Calculated properties

Q: What does DFT-HSE06 give for monoclinic Al3SbTe3 [No. 7]?
A: The theoretical band gap is 1.8 eV.

Task: estimate the r2SCAN+rVV10 result for monoclinic Ba2PdH4 [No. 14].
Answer: density 5.15 g/cm³, energy above competing phases 18 meV/atom and cohesive energy 3.23 eV/atom

Q: What does DFT-r2SCAN give for tetragonal Tb6Pt4Sn3 [No. 140]?
A: The density is 11.03 g/cm³ and the states at Fermi level is 0.66 per eV per atom.

Q: What does DFT-r2SCAN give for hexagonal Mn5Ge3 [No. 193]?
A: The largest atomic moment is 3.46 μB, the magnetisation is 1.60 T, the size of the spin polarisation at Fermi level is 9 % and the lead of parallel spins over the best other order is 13 meV per magnetic atom.
In experiments on it, the ordered moment is 2.6 μB (hexagonal D8_8 Mn5Si3-type, for Mn, magnetometry) and the saturation magnetisation is 1.24 T.